compound & space group & case & theory & cell volume per atom [Å³ per atom] & experimental value \\
\hline
CrNiS$_{4}$Ti & Cm, monoclinic & - & r²SCANh & 16.7 & - \\
CrO$_{6}$Sr$_{2}$Ta & Fm$\bar{3}$m, cubic & - & r²SCAN+U & 12.3 & - \\
Br$_{2}$GeI$_{2}$ & C2/c, monoclinic & - & r²SCAN+rVV10 & 38.1 & - \\
SbScTe$_{3}$ & Pnma, orthorhombic & - & r2SCAN & 33.8 & - \\
NiPZr$_{2}$ & P2$_{1}$/m, monoclinic & - & r2SCAN & 16.7 & - \\
Sr3CaSi4O12 & C2 & - & r2SCAN & 13.5 & - \\
Ga$_{6}$O$_{14}$Sr$_{5}$ & P2$_{1}$/c, monoclinic & - & r2SCAN & 14.5 & - \\
B$_{2}$PbSe$_{4}$ & P2$_{1}$/c, monoclinic & - & HSE06+D3 & 20.7 & - \\
double perovskite Ba$_{2}$CoO$_{6}$Re & - & - & r²SCANh & 13.1 & - \\
germanium monotelluride & Pnma, orthorhombic & - & r²SCAN+rVV10 & 28.3 & GeTe (Fm-3m): volume = 27.27 Å³/atom (diffraction) \\
VTe4 & P4/mcc & - & r²SCAN+rVV10 & 29.5 & - \\
CrB-type PtTh & - & - & r2SCAN & 24.7 & - \\
YMn2B6 & Immm & - & r2SCAN & 9.1 & - \\
NSe$_{3}$Th$_{4}$ & Cmmm, orthorhombic & - & r2SCAN & 24.2 & - \\
Ni$_{5}$Si$_{3}$ & P6$_{3}$/mcm, hexagonal & - & r2SCAN & 11.1 & - \\
CsCuO & I4/mmm, tetragonal & - & r2SCAN & 24.5 & CsCuO (Ama2): volume = 25.60 Å³/atom (diffraction) \\
MnAl5 & R-3c & no spin & r2SCAN & 14.1 & - \\
BrCs$_{3}$O & Pm$\bar{3}$m, cubic & - & r2SCAN & 38.6 & - \\
Al$_{4}$CdP$_{4}$Se & R3m, rhombohedral & - & r2SCAN & 21.8 & - \\
half-Heusler GePdZr & - & - & HSE06 & 19.1 & - \\
GeMnY & Pnma, orthorhombic & - & r2SCAN & 20.0 & volume = 19.69 Å³/atom (diffraction) \\
Ni$_{4}$O$_{9}$Ta$_{2}$ & P$\bar{3}$c1, trigonal & - & r2SCAN & 10.5 & - \\
GePdTi$_{6}$ & Pm$\bar{3}$, cubic & - & r2SCAN & 16.0 & - \\
CoSn$_{3}$ & I4$_{1}$/acd, tetragonal & - & r2SCAN & 21.0 & - \\
pyrochlore O$_{7}$V$_{2}$Y$_{2}$ & - & - & r2SCAN & 11.3 & - \\
CuRhTe4 & P21/c & - & r²SCAN0 & 23.4 & - \\
Hf3C2O & C2/m & - & r2SCAN & 12.3 & - \\
Ge$_{4}$Ta$_{3}$Zr$_{2}$ & Pnma, orthorhombic & - & r2SCAN & 17.4 & - \\
F$_{4}$K$_{2}$Sr & Pbam, orthorhombic & - & r2SCAN & 18.9 & - \\
dysprosium stannate & Fd$\bar{3}$m, cubic & - & HSE06 & 12.7 & - \\
Ga4SbAs3 & P-43m & - & r2SCAN & 24.2 & - \\
BaCaGe$_{2}$Ni$_{3}$ & Pmma, orthorhombic & - & r2SCAN & 20.0 & - \\